Computed values

r²SCAN+D3(BJ) run on 4Hb-TaSe2 (P63/mmc) finished: density of states within about 0.4 eV of the Fermi level = 0.537 states/eV per atom
vdW-DF2 run on (100)-oriented Al₂In₃N₂P₃ surface (Imm2), 7.5 Å film (remark: doubtful: it includes the strain energy of another functional's geometry) finished: surface energy = 0.74 J/m2
HSE12s run on (010)-oriented Ti₂Zr₃N₅ surface (Immm), 8.9 Å film finished: work function = 2.07 eV
HSE run on Mg3NiPd2Ga3 (P-62m) (remark: doubtful: it includes the strain energy of another functional's geometry) finished: energy of mixing from MgPdGa and MgNiGa in the P-62m structure = -25.46 meV/atom
HSE run on Ba₂NCl (R3̄m), substitutional O impurity at the Cl site, 25% O finished: calculated gap between filled and empty levels = 1.343 eV, net spin moment of the cell = 1 μB
HSE run on WHf₂Si₂ (P4/mbm) finished: calculated band gap = 0.00 eV
r²SCAN run on (100)-oriented GaPt₂YSi surface (P4/nmm), 4.1 Å film finished: work function = 4.08 eV
SevenNet-0 (machine-learned potential) run on Ti3Mo2Ni (P4/mmm) finished: elastic constant C44 = 11.06 GPa, Poisson's ratio (Hill average) = 0.446
r²SCAN run on o-MnLuO₃, substitutional Pb impurity at the Mn site, 25% Pb finished: lattice constant a = 5.547 Å, lattice constant b = 8.707 Å, lattice constant c = 5.083 Å, mean distance from the doped site to its 6 nearest neighbours = 2.489 Å, change in volume per atom = 11.73 %
HSE run on (001)-oriented AuNi surface (P4/nmm), 6.9 Å film (remark: doubtful: it includes the strain energy of another functional's geometry) finished: surface energy = 0.84 J/m2
B3LYP run on VLaO₄ (I4₁/a), neutral La vacancy, 48-atom cell finished: calculated widest gap near the Fermi level = 2.745 eV, net spin moment of the cell = 3 μB, largest spin moment on one atom = 0.601 μB; vs measured: undoped VLaO4 (monoclinic monazite, P21/c): band gap = 3.5 eV (powder)
r²SCAN run on Fe₃O₄ (I4₁/amd), substitutional Pb impurity at the Fe site (6-fold site), 1 in 12 finished: density of states within about 0.4 eV of the Fermi level = 0.456 states/eV per atom, spin polarisation near the Fermi level = -93.63 %, net spin moment of the cell = 50.05 μB, largest spin moment on one atom = 3.946 μB
LDA run on Sn2CdTeS2 (Cmcm) (remark: doubtful: the cell and its end members may not have kept one structure) finished: energy of mixing from Sn2CdS3 and Sn2CdTe3 in the I4/mmm structure = 75.99 meV/atom
rev-vdW-DF2 run on (100)-oriented Pd₃Ta surface (Pmmn), 11.3 Å film finished: calculated band gap = 0.00 eV
r²SCAN+SOC run on Nb₆AlMg₂C₃ (Cm) finished: volume = 15.4 Å³/atom
OFR2 run on Au₂Cr (I4/mmm), neutral Au vacancy, 24-atom cell finished: density of states within about 0.4 eV of the Fermi level = 0.643 states/eV per atom, net spin moment of the cell = 0.067 μB, largest spin moment on one atom = 3.713 μB
DSH run on Sc2AlNbO7 (Cm), neutral O vacancy (site 4 of 5), 33-atom cell (remark: doubtful) finished: calculated widest gap near the Fermi level = 3.963 eV
GGA-PBEsol run on MnNiN2 (I-42d) finished: energy of formation = -0.21 eV/atom
HSEsol run on (112̄0)-oriented CoAuS₂ surface (P6₃/mmc), 8.3 Å film finished: electron affinity = 5.17 eV
SevenNet-0 (machine-learned potential) run on GaInNa₂S₄ (I4̄) (remark: doubtful: it relaxed to a cell whose proportions differ from the given one's by over 8%) finished: bulk modulus = 32 GPa
r²SCAN run on CoRhW₂ (I4/mmm), substitutional Al impurity at the Co site, 1 in 8 finished: density of states within about 0.4 eV of the Fermi level = 0.580 states/eV per atom
EAM (force field) run on W₈Ti (I4/mmm) finished: bulk modulus = 275 GPa
HSE run on Sn3O4 (P21/c) finished: calculated band gap = 2.46 eV; vs measured: Sn3O4 (P21/c): band gap = 2.61 eV (nanostructure, diffuse reflectance)
GGA-PBEsol run on H2CuSeO5 (P-1), neutral H vacancy (site 2 of 2), 36-atom cell finished: mean outward shift of the defect site's first shell of neighbours = 0.523 Å, largest shift of a host atom = 0.849 Å
OFR2 run on Sr4PbS5 (I4/m), (110) surface, 13.3 Å film finished: calculated band gap = 2.56 eV
LDA run on A15 Mo₃Si, substitutional vanadium impurity at the Si site, 1 in 8 (remark: doubtful: it includes the strain energy of another functional's geometry) finished: substitution energy = 1.78 eV
HSE06+D3(BJ) run on Au₂ClF₃ (C2) finished: volume = 17.7 Å³/atom
MS1 run on AuRhMg₂ (Fm3̄m) finished: calculated band gap = 0.00 eV
DSH run on Al₅GaAs₃Sb₃ (Pm), neutral Al-on-Sb antisite defect (site 2 of 3), 48-atom cell (remark: doubtful) finished: calculated widest gap near the Fermi level = 0.783 eV, calculated gap between filled and empty levels = 0.783 eV
GGA-PBEsol run on CrB-type NbB, substitutional Zn impurity at the Nb site, 1 in 14 finished: substitution energy = 3.21 eV
vdW-DF2 run on Ni₂SiO₄ spinel, substitutional Ir impurity at the Si site, 1 in 4 (remark: doubtful: the moment doesn't fit the electron count, so bands are partly filled on this k-mesh) finished: net spin moment of the cell = 14.83 μB, largest spin moment on one atom = 1.514 μB
HSE run on Al₃Ag₂La (P6/mmm), substitutional Y impurity at the La site, 1 in 9 finished: substitution energy = 0.42 eV